| Formula | Space group | System | Theory | Remark | Result | experimental value |
|---|---|---|---|---|---|---|
| MgPd4In3 | I4/mmm | Cd substituting for Mg, 1 in 4 | LDA | - | DOS near EF (about ±0.4 eV) 0.348 states/eV per atom | - |
| Zr6AuGa | Pm-3 | neutral Zr-on-Au antisite, 32-atom cell | HISS | - | DOS near EF (about ±0.4 eV) 0.769 states/eV per atom | - |
| NaInSi2O6 pyroxene(001) surface | - | 10.3-Å-thick slab | HSE06 | - | E_vac − E_VBM 6.74 eV | - |
| BiGaO3 | Pnma | (001) surface, 10.8 Å film | HSE06 | doubtful: the cells may differ in a second way, such as a distortion that only some of them made, so their differences needn't come from the stated change | computed minimum direct band gap 3.651 eV | - |
| HfTi7N4(010) surface | Imm2 | 10.4-Å-thick slab | vdW-DF-C09 | doubtful: it includes the strain energy of another functional's geometry | surface energy 2.90 J m⁻² | - |
| CaYPt2(110) surface | Fm-3m | 9.7-Å-thick slab | HSE06 | doubtful | DOS near EF (about ±0.2 eV) 0.364 states/eV per atom | - |
| In5GaAs4Sb2 | P3m1 | Sn substituting for As (site 1 of 4), 1 in 12 | PET-OMat-S (machine-learned potential) | - | substitution energy E_sub 0.97 eV | - |
| Ba2SrSeO6(110) surface | Fm-3m | 11.8-Å-thick slab | PBEsol | - | surface energy 1.08 J m⁻² | - |
| LaCu4In | F-43m | - | r2SCAN | - | lattice parameter a 7.362 Å | - |
| ZrSe2 | R-3m | two-dimensional (2D) nanosheet, 2-layer-thick film | N12-SX | - | computed minimum direct band gap 1.979 eV | bulk ZrSe2 (P-3m1): smallest direct gap 1.61 eV |
| Ta2TiO6 | P42/mnm | - | r2SCAN | - | computed VBM–CBM gap 0.00 eV | - |
| Zn5SSe2Te2 | Cm | (010) surface, 8.2 Å film | HISS | - | EA 3.17 eV | - |
| TaTi4C5(001) surface | I4/m | 4.3-Å-thick slab | r2SCAN | - | vacuum work function 3.56 eV | - |
| Fe2RhAu | P4/mmm | point defect Ga_Au, 1 of 8 replaced | HSE06 | doubtful: the cells may be in different spin or electronic states, so their differences needn't come from the stated change | DOS near EF (about ±0.4 eV) 0.416 states/eV per atom; spin polarisation near the Fermi level -59.97 %; net spin magnetisation per cell 58.99 Bohr magnetons; largest atomic spin magnetic moment 3.464 Bohr magnetons | - |
| LuNi | Pnma | - | HSE06 | - | computed VBM–CBM gap 0.00 eV | - |
| KGaH2 | Cmcm | (001) surface, 13.5 Å film | HISS | doubtful: it includes the strain energy of another functional's geometry | surface energy 0.68 J m⁻² | - |